formula, symmetry, case, lab value, theory, result
NbSb2, C2/m, -2.4% biaxial strain in the (010) plane, unstrained NbSb2 (C2/m): volume = 22.35 Å³/atom (diffraction), PBE, atomic volume 22.4 Å³/atom
Zn2SeTe, Pmn21, Pm order with 50% unlike pairs, "ZnSe0.5Te0.5 (alloy, F-43m): band gap = 2.12 eV", LDA, calculated band gap 0.80 eV